Computed values

TaNb2Mo5 (I4/mmm) was studied in DFT-r2SCAN, where its atomic volume equals 16.4 Å^3/atom.
Within DFT-HSE06, the As<sub>S</sub> defect (site 1 of 3) in BaLaCuS<sub>3</sub> (Pnma) (1/24 substitution) is found to have a theoretical largest gap near E<sub>F</sub> of 1.066 eV, a theoretical energy gap between occupied and unoccupied states of 0.721 eV, a net spin magnetization integrated over the cell of 1 μ_B and a largest local spin magnetic moment μ<sub>spin</sub> of 0.193 μ_B.
The Na<sub>Sn</sub> defect in zeta′-Au<sub>5</sub>Sn (1/4 substitution) was studied in HISS (remark: doubtful), where its electronic density of states near the Fermi level (within about 0.4 eV) equals 0.270 states/eV per atom.
Within N12-SX, the (100) surface of Rb2HgGeSe4 (I-4) (3.9 Å film) is found to have an electron affinity χ of 3.24 eV.
The neutral N<sub>i</sub> defect in Be<sub>12</sub>Au (I4/mmm) (gold-rich, 52 atoms/cell) was studied in DFT-PBEsol, where its ΔE<sub>f</sub> equals 0.37 eV.
Fr<sub>2</sub>NaInF<sub>6</sub> (Fm-3m) was studied in DFT-r2SCAN (remark: doubtful), where its directionally averaged hole effective mass (harmonic mean) equals 2.212 m₀.
Within PET-OMat-S (machine-learned potential), Zr<sub>4</sub>CoPt(101) (P4/mcc) (6.2 Å slab) is found to have a γ<sub>surf</sub> of 1.64 J/m2.
The neutral V<sub>In</sub> defect (site 1 of 4) in ordered InP<sub>0.75</sub>Sb<sub>0.25</sub> (P1) (32-atom simulation cell) was studied in DFT-PBEsol (remark: doubtful: the moment doesn't fit the electron count, so bands are partly filled on this k-mesh), where its theoretical energy gap between occupied and unoccupied states equals 0.000 eV.
Lead incorporated on the zinc sublattice (Pb_Zn) in kesterite-type CZGeS (1/5 substitution) was studied in DFT-PBEsol, where its ΔE<sub>sub</sub> equals 1.84 eV.
A nanosheet of SnCdSCl₂ (Cmcm) (2 layers thick) was studied in DFT-r2SCAN, where its electron affinity χ equals 3.01 eV.
SrPt<sub>2</sub>Zn<sub>4</sub>(100) (P4<sub>2</sub>/mnm) (11.5 Å slab) was studied in HISS, where its theoretical bandgap equals 0.00 eV.
Sc<sub>6</sub>SeS<sub>5</sub>(010) (C2/m) (16.5 Å slab) was studied in SG4, where its electronic density of states near the Fermi level (within about 0.2 eV) equals 0.419 states/eV per atom.
Within DFT-r2SCAN, the neutral V<sub>Ga</sub> defect (site 4 of 6) in Ga<sub>6</sub>Al<sub>2</sub>NP<sub>7</sub> (Pm) (32-atom simulation cell) (remark: doubtful: the result may have an error that comes from the set-up or the analysis) is found to have a mean radial displacement of the defect's first coordination shell (positive outward) of 0.376 Å.
The Ga<sub>Zn</sub> defect in La<sub>2</sub>Zn<sub>2</sub>AsSbO<sub>2</sub> (P4mm) (12.5% Ga substitution) was studied in DFT-r2SCAN, where its theoretical energy gap between occupied and unoccupied states equals 0.000 eV.
Within HSE06+D3, a nanosheet of CdPbI₄ (C2/m) (1 monolayer) is found to have an electron affinity χ of 3.51 eV.
A neutral F interstitial in KBrF4 (I4/mcm) (24-atom cell) was studied in DFT-r2SCAN, where its net spin magnetization integrated over the cell equals 1 μ_B and its largest local spin magnetic moment μ<sub>spin</sub> equals 0.460 μ_B.
Within DFT-HSE06, a (010) film of Hf3Pd2NiGaAl2 (about 12 Å thick ({10-10} on the underlying hexagonal axes), with Au for the outermost Pd) is found to have an electron work function of 4.27 eV.
Within DFT-r2SCAN, Zn2Cd2SSeTe2 (Amm2) (remark: doubtful: it includes the strain energy of another functional's geometry) is found to have an energy relative to the composition-weighted average of Cd<sub>4</sub>SSeTe<sub>2</sub> and Zn<sub>4</sub>SSeTe<sub>2</sub> in their Amm2 forms of 14.03 meV/atom.
Within DFT-r2SCAN, V substituting for Ta in Ta2Pd3 (I4/mmm) (1 in 10) is found to have an electronic density of states near the Fermi level (within about 0.4 eV) of 0.686 states/eV per atom.
Within r²SCAN+rVV10, a vanadium-on-silicon substitution in monoclinic Cu<sub>2</sub>SiS<sub>3</sub> (Cc) (1/6 substitution) is found to have a net spin magnetization integrated over the cell of 1 μ_B and a largest local spin magnetic moment μ<sub>spin</sub> of 1.282 μ_B.
Within PET-OMat-S+D3(BJ) (machine-learned potential), Al2Ga4N2P3As (P1) is found to have an atomic volume of 17.1 Å^3/atom.
The neutral Vac<sub>V</sub> defect (site 1 of 4) in V<sub>6</sub>WGe (Amm2) (32-atom simulation cell) was studied in DFT-r2SCAN, where its electronic density of states near the Fermi level (within about 0.4 eV) equals 0.924 states/eV per atom.
Experiment gives Ag3AsO4 (P-43n) an optical gap of 1.55 eV (from a Tauc plot for direct transitions, at an unstated temperature, by diffuse reflectance, on a powder). Within HISS, a neutral O vacancy (site 3 of 4) in Ag3AsO4 (P-1) (32-atom cell) is found to have a theoretical largest gap near E<sub>F</sub> of 2.647 eV and a theoretical energy gap between occupied and unoccupied states of 2.647 eV.
Within SevenNet-0 (machine-learned potential), GdPd<sub>4</sub>In (F-43m) is found to have a ΔE<sub>f</sub> of -0.66 eV/atom.
The neutral V<sub>Zr</sub> defect in Zr<sub>2</sub>Nb<sub>5</sub>C<sub>3</sub> (R-3m) (40-atom simulation cell) was studied in DFT-PBEsol, where its electronic density of states near the Fermi level (within about 0.4 eV) equals 0.748 states/eV per atom.
Within r²SCAN+rVV10, Ga<sub>3</sub>P<sub>2</sub>As(100) (C2/m) (11.8 Å slab) is found to have a valence band maximum below the vacuum level of 4.85 eV.
SiSTe (P2<sub>1</sub>/c) was studied in MS0, where its electron effective mass m* equals 0.59 m₀.
Within DFT-r2SCAN, TbSeO<sub>3</sub>Cl(010) (Pnma) (7.0 Å slab) is found to have a net magnetization of 1.00 μB per atom.
Within DFT-HSE06, the Zn<sub>Au</sub> defect in NbAu<sub>2</sub> (P6/mmm) (1/18 substitution) is found to have a ΔE<sub>sub</sub> of -0.10 eV.
Within DFT-r2SCAN, the neutral Au<sub>Ga</sub> defect in AuCu<sub>5</sub>Ga<sub>2</sub> (I4/mmm) (vs. pure elements, 32 atoms/cell) (remark: doubtful) is found to have a ΔE<sub>f</sub> of 0.23 eV.
In the lab, In0.4Ga0.6N (alloy, P63mc) shows a band gap of 2.05 eV (film, optical transmission). Within DFT-HSE06, ordered In<sub>0.4</sub>Ga<sub>0.6</sub>N (I-4m2) is found to have a theoretical largest gap near E<sub>F</sub> of 1.610 eV and a theoretical energy gap between occupied and unoccupied states of 1.610 eV.
Within DFT-HSE06, orthorhombic MgGeN<sub>2</sub> is found to have an atomic volume of 11.7 Å^3/atom.